With rev-vdW-DF2, we obtain for BInNSb [Pmm2, no. 25] a volume of 19 Å³/atom. With PET-MAD-S 1.6 (machine-learned potential), we obtain for Ge₄Si₃Sn [P4̄m2, no. 115] (+0.8% uniaxial strain along [001]) a volume of 23 Å³/atom. Calculations on Al₃As₇Ga₄ [Cm, no. 8] (+1.2% biaxial strain in the (100) plane) with GFN1-xTB (tight binding) yield a volume of 23 Å³/atom. Calculations on ReO3-type tungstia (+1.5% biaxial strain in the (110) plane) with DFT (PBEsol) yield a volume of 14 Å³/atom. In experiments on unstrained WO3 (P21/c), the volume is 13.24 Å³/atom (diffraction).